We ran LDA on Cu2Pb3Se2Te3 (R3m) (remark: doubtful: it includes the strain energy of another functional's geometry) and found that its formation energy is -0.14 eV/atom.

We ran revTPSS on Pd5PtSn2 intermetallic (I4/mmm) (remark: doubtful: it includes the strain energy of another functional's geometry) and found that its formation energy is -0.59 eV/atom.

We ran HISS on Te2SeSO8 (Cm) and found that its volume is 15.4 Å³/atom.

When In4GaPSb4 (R3m) is calculated with PET-OMAD-S (machine-learned potential), the volume is 31.4 Å³/atom.

We ran PBEsol on strontium bismuth gallium oxide (SrBi2Ga2O7) (R32) and found that its formation energy is -1.78 eV/atom.

We ran RS-DDH on strontium zinc oxide (SrZn2O3) (Immm) and found that its computed band gap is 3.42 eV.

When hcp Ag (P63/mmc) (-2% biaxial strain in the (11-20) plane) is calculated with TPSS, the density of states within about 0.2 eV of the Fermi level is 0.277 states/eV per atom and the mean Fermi velocity is 13.54 10⁵ m/s.

When Al6PSb5 (P3m1) is calculated with PBEsol, the lowest optical phonon at the zone centre (negative if imaginary) is 31.97 cm⁻¹, the mean lattice thermal conductivity at 300 K is 18.16 W/(m K), the lattice thermal conductivity across the c axis at 300 K is 20.50 W/(m K) and the mean lattice thermal conductivity at 300 K with a single isotope of each element is 18.41 W/(m K).

We ran PBEsol on Ag2Al2Se3Te (C2) (remark: doubtful) and found that its static dielectric constant is 10.1.

We ran PBEsol on Ge4Sn2SeTe5 (P3m1) (remark: doubtful) and found that its hole mass (harmonic mean over directions) is 0.409 m_e.

When K2Ag2TiSe4 (C222) is calculated with HSE06 (remark: doubtful: it includes the strain energy of another functional's geometry), the formation energy is -1.05 eV/atom.

We ran PBEsol on ZrCuAl intermetallic (Imma) and found that its density of states within about 0.4 eV of the Fermi level is 0.871 states/eV per atom, its spin polarisation near the Fermi level is -1.29 % and its largest spin moment on one atom is 0.388 μB.

As measured, unstrained Al2TiO5 (orthorhombic, Cmcm) has a refractive index of 2.04 (at 589 nm, greatest principal value). When beta-Al2TiO5 (Cmcm) (+0.75% biaxial strain in the (100) plane) is calculated with HSE06+BSE, the binding energy of the lowest direct exciton is 1.062 eV, the energy of the lowest bright exciton is 3.999 eV and the refractive index at 589 nm with excitons is 2.051.

When titanium zinc arsenide (Ti6Zn2As) (P-62m) is calculated with LDA (remark: doubtful: it includes the strain energy of another functional's geometry), the formation energy is -0.36 eV/atom.

We ran r2SCAN on Ru2PtCuAl4 intermetallic (C222) and found that its density of states within about 0.2 eV of the Fermi level is 0.561 states/eV per atom.

We ran PBEsol on BeCdGe2Bi4 (I-4) (on the lattice of BeCdSn2Bi4) and found that its lowest optical phonon at the zone centre (negative if imaginary) is 36.21 cm⁻¹.

We ran CAM-B3LYP on SnO2 (stannic oxide) (Pbca) ((001) biaxial strain, ε = +1.5%) (remark: doubtful: this method may have relaxed the cell to another structure than the given one) and found that its lowest optical phonon at the zone centre (negative if imaginary) is 65.35 cm⁻¹.

We ran PET-OMAD-S (machine-learned potential) on molybdenum vanadium carbide (MoV2C2) (R-3m) and found that its elastic constant C44 is 101.8 GPa, its Poisson's ratio (Hill average) is 0.289, its longitudinal speed of sound in a polycrystal is 7.570 km/s, its transverse speed of sound in a polycrystal is 4.123 km/s and its elastic Debye temperature is 625.9 K.

We ran PET-OMat-S (machine-learned potential) on In4AsPSb2 (Cm) and found that its lowest optical phonon at the zone centre (negative if imaginary) is 33.55 cm⁻¹.

We ran rVV10 on GeSbSe3 (R3m) (with the lattice vectors of GeSbTe3) and found that its lowest optical phonon at the zone centre (negative if imaginary) is -26.87 cm⁻¹.

When Na3P (P63/mmc) is measured, the volume is 23.32 Å³/atom (165 K, diffraction). We ran LDA on hexagonal trisodium phosphide (P63/mmc) and found that its volume is 21.9 Å³/atom.

We ran PBEsol on SrTaP2O8 (C2/m) (+2% biaxial strain in the (001) plane) and found that its longest distance from P to its first shell of neighbours is 1.570 Å and its strain normal to the (001) plane is -2.234 %.

We ran r²SCAN+rVV10 on Ir4GeSi (P4/mmm) and found that its volume is 15.1 Å³/atom.

We ran PET-MAD-S 1.6 (machine-learned potential) on AsTe3 (Pmmm) (on the lattice of SbTe3) (remark: without LO-TO splitting) and found that its highest zone-center phonon is 124 cm-1.

In experiments on unstrained NbIr (L1_0, P4/mmm), the density is 15.2 g/cm³. In experiments on unstrained NbIr (P4/mmm), a = 2.848, c = 3.859 Å (diffraction). When NbIr intermetallic (P4/mmm) (-1% axial strain in the [100] direction) is calculated with r2SCAN, the lattice constant c is 3.884 Å, the density is 15.01 g/cm³, the mean distance to the nearest neighbour is 2.798 Å, the shortest distance from Ir to its first shell of neighbours is 2.798 Å, the longest distance from Ir to its first shell of neighbours is 2.867 Å and the mean transverse strain is 0.258 %.

When InAl3P2Sb2 (Cm) (sheared by +2.25% between the [010] and [001] axes) is calculated with revTPSS, the computed band gap is 0.83 eV.

We ran DSH on MgHfSiO5 (Cc) (under 8 GPa) and found that its computed smallest direct gap is 8.119 eV.

We ran r2SCAN on potassium platinum sulfide (K2PtS2) (Immm) ((010) biaxial strain, ε = +1%) and found that its lowest optical phonon at the zone centre (negative if imaginary) is 88.44 cm⁻¹, its mean electronic relative permittivity is 4.988 and its long-wavelength refractive index (mean over directions) is 2.233.

When lanthanum nickel platinum silicide (La4NiPt3Si4) (C2) (under 1 GPa) is calculated with r2SCAN (remark: without LO-TO splitting), the highest zone-center phonon is 331 cm-1.

When ZrSn2 intermetallic (I4/mcm) is calculated with vdW-DF2, the formation energy is -0.10 eV/atom.

We ran SOGGA11 on Li2Ni4As3P (Amm2) and found that its volume is 15.0 Å³/atom.

When Ge2RuNbO6 (R3) is calculated with r2SCAN, the magnetic moment is 0.10 μB/atom.